{"compound": "hafnium zirconium titanium sulfide Hf2ZrTiS8", "space_group": "I-42m, tetragonal", "method": "PBEsol", "volume [Å³ per atom]": 19.6}
{"compound": "intermetallic TiTaCo6", "space_group": "P4/mmm, tetragonal", "method": "PBE", "volume [Å³ per atom]": 11.7}
{"compound": "intermetallic AuZr2", "space_group": "I4/mmm, tetragonal", "method": "PET-OMat-S (machine-learned potential)", "volume [Å³ per atom]": 21.3, "experiment": "volume = 20.52 Å³/atom (diffraction)"}
{"compound": "HfWTi2O8", "space_group": "Cmm2", "method": "PET-OMat-S (machine-learned potential)", "volume [Å³ per atom]": 11.6}
{"compound": "tungsten molybdenum sulfide WMoS6", "space_group": "Cmmm, orthorhombic", "method": "PBE", "volume [Å³ per atom]": 28.1}
{"compound": "europium rhodium silicide Eu3Rh4Si16", "space_group": "I4/mmm, tetragonal", "method": "PBE+U", "volume [Å³ per atom]": 18.0}
{"compound": "TiGeO4", "space_group": "Cmmm", "system": "at 2.5 GPa", "method": "PBE", "volume [Å³ per atom]": 10.2}
{"compound": "molybdenum rhenium selenide Mo3ReSe8", "space_group": "Pmm2, orthorhombic", "method": "GFN1-xTB (tight binding)", "remark": "doubtful: it relaxed to a cell whose proportions differ from the given one's by over 8%", "volume [Å³ per atom]": 19.8}
{"compound": "intermetallic MnFe2Ni9", "space_group": "P4/mmm, tetragonal", "system": "+1% biaxial strain in the (001) plane", "method": "MACE-MPA-0 (machine-learned potential)", "volume [Å³ per atom]": 11.4}
{"compound": "Cd2CoGeO5", "space_group": "P2_1, monoclinic", "method": "PBE+U", "volume [Å³ per atom]": 13.5}
{"compound": "Si2GeO6", "space_group": "C222, orthorhombic", "system": "+1.5% biaxial strain in the (100) plane", "method": "PBE", "volume [Å³ per atom]": 15.1}
{"compound": "Pb2SSe", "space_group": "Pmm2, orthorhombic", "method": "PET-OMAD-S (machine-learned potential)", "volume [Å³ per atom]": 27.1}
{"compound": "Pt2GeSi", "space_group": "Pmma", "method": "PET-OMat-S (machine-learned potential)", "volume [Å³ per atom]": 15.8}
{"compound": "La4C2N5", "space_group": "C2/m, monoclinic", "method": "PBEsol", "volume [Å³ per atom]": 14.1}
{"compound": "HZO", "space_group": "Pmmn, orthorhombic", "system": "+3% uniaxial strain along [010]", "method": "r2SCAN", "volume [Å³ per atom]": 11.2}
{"compound": "tantalum niobium nitride TaNbN2", "space_group": "Pmm2, orthorhombic", "system": "-1% biaxial strain in the (010) plane", "method": "PBE", "volume [Å³ per atom]": 10.8}
{"compound": "AlB5As6", "space_group": "Amm2, orthorhombic", "method": "GFN1-xTB (tight binding)", "volume [Å³ per atom]": 17.4}
{"compound": "scandium tin indium carbide ScSnInC2", "space_group": "P-4m2, tetragonal", "method": "TPSS", "volume [Å³ per atom]": 20.6}
{"compound": "Ga3AlN4", "space_group": "P3m1", "system": "-1% uniaxial strain along [0001]", "method": "PET-OMat-S (machine-learned potential)", "volume [Å³ per atom]": 11.4}
{"compound": "Ti3Ir3GeSi2", "space_group": "P-6, hexagonal", "system": "+2% biaxial strain in the (0001) plane", "method": "PBEsol", "volume [Å³ per atom]": 14.8}
{"compound": "PdHg2Zn", "space_group": "Pmm2", "method": "PBE", "volume [Å³ per atom]": 18.7}
{"compound": "chromium(III) telluride", "space_group": "R-3, rhombohedral", "system": "-0.5% biaxial strain in the (11-20) plane", "method": "PBEsol", "volume [Å³ per atom]": 23.5, "experiment": "unstrained Cr2Te3 (P-31c): volume = 24.27 Å³/atom (diffraction)"}
{"compound": "Hf5S2Se8", "space_group": "P-3m1", "system": "-1.5% biaxial strain in the (0001) plane", "method": "PBE+D3(BJ)", "volume [Å³ per atom]": 23.1}
{"compound": "Zr2SeTe3", "space_group": "P3m1, trigonal", "system": "+1.2% uniaxial strain along [1-100]", "method": "rVV10", "volume [Å³ per atom]": 30.5}
{"compound": "TiSiC2", "space_group": "R3m", "method": "SevenNet-l3i5 (machine-learned potential)", "volume [Å³ per atom]": 12.0}
{"compound": "wurtzite indium arsenide", "space_group": "P6_3mc, hexagonal", "system": "+2% uniaxial strain along [1-100]", "method": "PET-OMAD-S (machine-learned potential)", "volume [Å³ per atom]": 28.5, "experiment": "unstrained InAs (F-43m): volume = 27.79 Å³/atom (diffraction)"}
{"compound": "titanium vanadium oxide Ti3VO8", "space_group": "P2/m, monoclinic", "method": "MACE-MPA-0 (machine-learned potential)", "volume [Å³ per atom]": 10.6}
{"compound": "intermetallic FeCo3", "space_group": "P4/mmm, tetragonal", "system": "-1% biaxial strain in the (100) plane", "method": "MEAM (force field)", "volume [Å³ per atom]": 11.2}
{"compound": "molybdenum rhenium sulfide MoReS4", "space_group": "P-6m2, hexagonal", "method": "PBE+D3(BJ)", "volume [Å³ per atom]": 17.0}
{"compound": "ZrSiC2", "space_group": "R3m, rhombohedral", "method": "PBEsol", "volume [Å³ per atom]": 13.1}
{"compound": "MgEuGa", "space_group": "Pnma", "method": "PBE+U", "volume [Å³ per atom]": 26.6}
{"compound": "titanium germanide TiGe", "space_group": "F-43m, cubic", "method": "r2SCAN", "volume [Å³ per atom]": 24.7}